compound  symmetry  case  functional  remark  result  experiment
CsRbLi<sub>2</sub>Zn<sub>2</sub>O<sub>4</sub>  No. 21  -  DFT-PBEsol  without LO-TO splitting  maximum zone-center phonon frequency (no LO-TO splitting) 544 cm^-1  -
Mn<sub>2</sub>Fe<sub>2</sub>HfZrSi<sub>4</sub>  No. 21  [010]–[001] shear strain: +1.8%  DFT-PBEsol  without LO-TO splitting  maximum zone-center phonon frequency (no LO-TO splitting) 514 cm^-1  -
francium lanthanum sulfide (FrLaS<sub>2</sub>)  No. 194  in the unit cell of FrLuS<sub>2</sub>  DFT-PBEsol  without LO-TO splitting  maximum zone-center phonon frequency (no LO-TO splitting) 315 cm^-1  -
Cd<sub>5</sub>S<sub>4</sub>Te  No. 160  -  DFT (LDA)  without LO-TO splitting  maximum zone-center phonon frequency (no LO-TO splitting) 309 cm^-1  -
barium ruthenium phosphide (BaRuP)  No. 129  -  MACE-MPA-0 (machine-learned potential)  -  atomic volume 27 Å3/atom  -
HfRhNiCu  Pmmm  -  DFT-r2SCAN  -  DOS near E<sub>F</sub> (about ±0.2 eV) 0.268 states/eV per atom; mean carrier speed at the Fermi energy 3.090 10⁵ m/s  -
Au-Sn-Bi compound Au<sub>3</sub>SnBi<sub>2</sub>  No. 139  -  SevenNet-0 (machine-learned potential)  -  atomic volume 26 Å3/atom  -
zinc selenide  -  -1.5% [111] uniaxial strain  PBEsol+U  -  atomic volume 22 Å3/atom  unstrained ZnSe (F-43m): volume 22.55 Å³/atom (diffraction)
CaRu<sub>2</sub>GeAs  No. 107  in the unit cell of SrRu<sub>2</sub>GeAs  DFT-HSE06  -  DOS near E<sub>F</sub> (about ±0.2 eV) 0.408 states/eV per atom  -
Ca-Zn-Ru compound Ca<sub>2</sub>ZnRu<sub>2</sub>  No. 12  -  PET-OMat-S (machine-learned potential)  -  atomic volume 21 Å3/atom  -
VMoP2  Imm2  -  DFT-PBEsol  -  electrical resistivity at 300 K 22 μΩ cm  -
Y<sub>3</sub>Sb<sub>2</sub>S  No. 164  -  DFT-PBEsol  -  in-plane ρ<sub>0</sub> × λ (⊥ c) 22.76 10⁻¹⁶ Ω m²; bulk resistivity × MFP, c direction 48.34 10⁻¹⁶ Ω m²; VRH Poisson's ratio 0.253; polycrystalline P-wave velocity 4.768 km/s; aggregate shear-wave velocity V<sub>S</sub> 2.742 km/s; Debye temperature Θ<sub>D</sub> from the average sound velocity 307.1 K  -
marcasite osmium dinitride  -  -  DFT-r2SCAN  -  lowest Γ-point phonon frequency excluding acoustic modes (imaginary reported as negative) 170.8 cm^-1  -
cobalt(II) telluride  No. 194  -  DFT-PBEsol  without LO-TO splitting  maximum zone-center phonon frequency (no LO-TO splitting) 244 cm^-1  -
magnesium aluminum gallium oxide (Mg<sub>2</sub>AlGa<sub>3</sub>O<sub>8</sub>)  No. 166  [11-20]–[1-100] shear strain: +1.5%  DFT-PBEsol  -  static dielectric constant 10  -
beryllium mercury sulfide (BeHg<sub>3</sub>S<sub>4</sub>)  No. 121  -1% (001) biaxial strain  PET-OMAD-S (machine-learned potential)  -  lowest Γ-point phonon frequency excluding acoustic modes (imaginary reported as negative) 31.89 cm^-1  -